Compound	Symmetry	Case	lab value	Method	Mean atomic volume [Å³ per atom]
ordered Cd₀.₂₅Zn₀.₇₅S	P3m1	(0001) biaxial strain, ε = +1%	-	PBEsol	20.8
GaBa₃PO₇	P6₃mc	-	-	PBE	18.5
HgO (mercuric oxide)	P6₃mc	-	HgO (Imm2): volume 16.13 Å³/atom (diffraction)	PET-OMat-S+D3(BJ) (machine-learned potential)	18.1
ordered W₀.₅Mo₀.₅Te₂	P2₁/m	(001) biaxial strain, ε = +1.2%	-	rVV10	27.1
rutile hafnium oxide	-	(001) biaxial strain, ε = -0.8%	unstrained HfO2 (P21/c): volume 11.53 Å³/atom (diffraction)	rSCAN	12.2
ordered Cd₀.₅Zn₀.₅S	P6₃mc	-	-	Stillinger-Weber (force field)	22.2
diamond (carbon)	-	external pressure of 12 GPa	C (Fd-3m) at ambient pressure: volume 5.67 Å³/atom (diffraction)	GFN1-xTB (tight binding)	5.4
ZrWTe8	P422	+0.8% uniaxial strain along [110]	-	PBEsol	29.0